A (11-20) slab of α-Zr (6.4 Å film) was studied in r2SCAN (remark: doubtful: the cell's symmetry or starting geometry may have kept it from a lower structure), where its avg. NN distance rNN equals 2.994 Å, its height difference between the highest and lowest nuclei in the film equals 4.586 Å and its minimum distance between any two atoms equals 2.970 Å. Within PBEsol, orthorhombic GeSeS (space group I212121, #24) is found to have a ΔH_mix relative to GeSe2 (I-42d) and GeS2 (I-42d) of 3.851 meV per atom. A substitutional arsenic impurity at the selenium site (site 1 of 4) in monoclinic Mo4Se4TeS3 (space group Cm, #8) (1 in 8) was studied in PBE+D3(BJ), where its energy of substitution equals 1.42 eV. Within MACE-MPA-0 (machine-learned potential), a neutral Al-on-Hf antisite in BaHfAl4 (space group R3m) (under +1% of biaxial strain in the (111) plane, 24-atom cell, from the pure elements) is found to have a ΔEf of 0.55 eV. A neutral C vacancy (site 3 of 4) in GeSi4C4Sn (space group P3m1) (30-atom cell) was studied in LDA, where its mean density of states in a window of roughly ±0.4 eV centred on EF equals 0.119 states/eV per atom. A (10-11) slab of trigonal CaCd2Sb2 (space group P-3m1, #164) (7.1 Å film) was studied in MACE-MPA-0 (machine-learned potential), where its surface energy γ equals 0.51 J/m2. TaSiC2 (space group R3m) was studied in optB86b-vdW, where its mean density of states in a window of roughly ±0.4 eV centred on EF equals 0.341 states/eV per atom. A substitutional phosphorus impurity at the carbon site in rhombohedral HfTiC (space group R3m, #160) (under +0.5% of biaxial strain in the (0001) plane, 25% P) was studied in PBEsol, where its mean density of states in a window of roughly ±0.4 eV centred on EF equals 0.661 states/eV per atom. Within PBE+D3(BJ), a two-dimensional (2D) nanosheet of trigonal BeCl2 (space group P-3m1, #164) (3 layers) is found to have an energy of cleavage of 0.23 J/m2. Within PBE, AuCd3 (space group Pm-3m) is found to have a mean density of states in a window of roughly ±0.2 eV centred on EF of 0.288 states/eV per atom. A neutral germanium monovacancy (site 2 of 3) in rhombohedral Ge7Si (space group R3, #146) (32-atom cell) was studied in PBEsol (remark: doubtful), where its mean density of states in a window of roughly ±0.4 eV centred on EF equals 0.220 states/eV per atom. A neutral Si vacancy (next to 3 Ge, 2 Si and 5 W) in W3GeSi5 (space group Fmm2) (27-atom cell, from the pure elements) was studied in PBE, where its ΔEf equals 1.96 eV. Within r2SCAN, a neutral Sn vacancy in SnCdSeTe (space group R3m) (28-atom cell) is found to have a mean radial displacement of the defect's first coordination shell (positive outward) of 0.045 Å and a displacement d_max of the most displaced host atom of 0.161 Å. Within PW91, a (1 1 0) slab of Ge-IV (10.0 Å film, hydrogen-capped) (remark: doubtful) is found to have a mean density of states in a window of roughly ±0.2 eV centred on EF of 0.021 states/eV per atom. A (1 0 0) slab of tetragonal Al5P4As (space group I-4, #82) (4.4 Å film) was studied in PBEsol, where its surface energy γ equals 1.24 J/m2. Within PBEsol, F substituting for O in stishovite (SiO2) (space group P42/mnm) (12.5% F) (remark: doubtful: the moment doesn't fit the electron count, so bands are partly filled on this k-mesh) is found to have a cell spin magnetic moment of 0.633 μB and a max. atomic spin moment ms of 0.108 μB. Within PBE, Ta2NbN3 (space group P-62m) (remark: doubtful: it includes the strain energy of another functional's geometry) is found to have a formation energy of -1.30 eV atom⁻¹. Within PBEsol, the (110) surface of ZrSnS4 (space group Imma) (7.6 Å film) is found to have an E_vac − E_VBM of 5.98 eV. A substitutional carbon impurity at the phosphorus site (site 1 of 2) in a sheet of Ge4P2BrCl (12.5% C) was studied in PBE, where its work function φ equals 5.57 eV. Within MACE-MPA-0 (machine-learned potential), InTe (space group P63/mmc) is found to have a formation energy of -0.29 eV atom⁻¹. In the lab, InTe (I4/mcm) shows a formation enthalpy of -17.2 kcal/mol (298 K). A (010)-oriented slab of HfZrO4 (about 10 Å thick (on the ordered crystal's own axes), with Se for the outermost O) was studied in r2SCAN, where its calculated E_gap equals 2.23 eV. Within PBEsol, a (11-20) slab of hexagonal MgIn2TiN4 (space group P-6m2, #187) (3.5 Å film) is found to have an E_vac − E_VBM of 4.21 eV. Within PBE, rhombohedral TaNbC2 (space group R-3m, #166) is found to have a mean density of states in a window of roughly ±0.2 eV centred on EF of 0.320 states/eV per atom and an avg. Fermi velocity vF of 7.769 10⁵ m/s. Within rev-vdW-DF2, a two-dimensional (2D) nanosheet of rhombohedral ScGeSbTe4 (space group R3m, #160) (2 layers) is found to have an avg. NN distance rNN of 2.932 Å, a geometric thickness (center to center of the outermost atoms) of 24.40 Å and a mean spacing of neighbouring layers of 13.76 Å. double perovskite Cs2AgInBr6 was studied in MACE-MPA-0 (machine-learned potential) (remark: doubtful: the cell is unstable against strain in DFT), where its incompressibility equals 21 GPa. Within SevenNet-0 (machine-learned potential), monoclinic Hf2Zr3VN6 (space group C2, #5) is found to have an atomic volume of 11.7 A^3/atom. The (100) surface of Ti3MoSi2C6 (space group C2) (4.8 Å film) was studied in r2SCAN, where its mean density of states in a window of roughly ±0.2 eV centred on EF equals 0.269 states/eV per atom. cubic Fe14CoPd (space group Pm-3m, #221) was studied in WC, where its calculated E_gap equals 0.00 eV. chalcopyrite LiGaSe2 was studied in HSE06@PBE, where its calculated E_gap equals 3.07 eV. In the lab, it shows a band gap of 3.4 eV (powder, optical band gap). A (0001) slab of epsilon-In2S3 (11.9 Å film) was studied in HSE06@PBE, where its conduction band minimum below the vacuum level equals 5.68 eV. Within PBE, tetragonal MoAl2 (space group P4/mmm, #123) is found to have an a of 4.564 Å and a lattice parameter c of 2.760 Å. Within revPBE, a (0 0 1) slab of monoclinic MgSiO3 (space group C2/m, #12) (11.0 Å film) is found to have a conduction band minimum below the vacuum level of 3.05 eV.